Computed values

Li3 O4 P1 (P-43n), Hg on the Li site (Hg_Li), 1-in-12 replacement / DFT-PBE / net spin moment of the cell: 0.970 μB / largest spin moment on one atom: 0.336 μB
ordered Bi2Se1.5STe0.5 (Cm) / PET-OMat-S+D3(BJ) (machine-learned potential) / bulk modulus: 35 GPa
GeSi2 (P1), Al substituting for Ge (next to 1 Ge and 3 Si), 1 in 8 / DFT-PBEsol / calculated gap between filled and empty levels: 0.000 eV
Co3 Ir1 Si4 (R3), Ni on the Ir site (Ni_Ir), 1-in-4 replacement / DFT-PBE / calculated gap between filled and empty levels: 0.000 eV
Ca1 Ni2 Si1 (P63/mmc) / DFT-PBEsol / formation energy: -0.55 eV per atom
ordered W0.5Mo0.5S1.75Te0.25 (P1), P on the S site (P_S) (site 7 of 7), 1-in-14 replacement / r2SCAN+SOC (remark: doubtful: it includes the strain energy of another functional's geometry) / substitution energy: 1.76 eV
Cr1 F2 (P21/c), with -1.2% equibiaxial strain applied parallel to (100) / DFT-PBEsol / lattice constant a: 3.586 Å / lattice constant b: 4.615 Å / lattice constant c: 5.446 Å; vs experiment: Cr1 F2 (P21/c): a = 3.505 Å (diffraction cell quoted from ICSD 31827, on the paper's own axes)
Co3 Mn1(111) surface (Pm-3m), thickness t = 7.9 Å / DFT-PBEsol (remark: doubtful) / work function: 5.34 eV
ScGaO3 (R3c) / DFT-PBEsol / lattice constant a: 5.174 Å / lattice constant c: 13.73 Å
O2 Zr1 (Ccce), Y on the Zr site (Y_Zr), 12.5% Y doping, +1.5% biaxial strain in the (110) plane / DFT (LDA) / calculated widest gap near the Fermi level: 4.075 eV / calculated gap between filled and empty levels: 0.000 eV; vs experiment: undoped O2 Zr1 (phase not stated): band gap 5.8 eV
Ba1 Cl1 H1, (100)-cut slab, thickness ≈ 9 Å, Sr substituted for the outermost Ba / PBE+D3(BJ) / electron affinity: 1.64 eV
Ag1 Cu1(11-20) surface (P3m1), thickness t = 8.2 Å / DFT (LDA) / work function: 4.67 eV
Ti3NbLi4 (Im-3m) / DFT-PBEsol / magnetic moment: 0.06 μB per atom
Al1 B1 N2(010) surface (Cm), thickness t = 4.0 Å / DFT-PBE / calculated smallest direct gap: 1.139 eV
CaCdI4 (P2/m), sheet, 4 layers / PBE+D3(BJ) / mean distance to the nearest neighbour: 3.037 Å / height between the outermost atoms: 24.32 Å / mean spacing of the layers: 6.905 Å
Pb1 Te3 Zr1 (R3m) / rev-vdW-DF2 / density of states within about 0.4 eV of the Fermi level: 0.358 states/eV per atom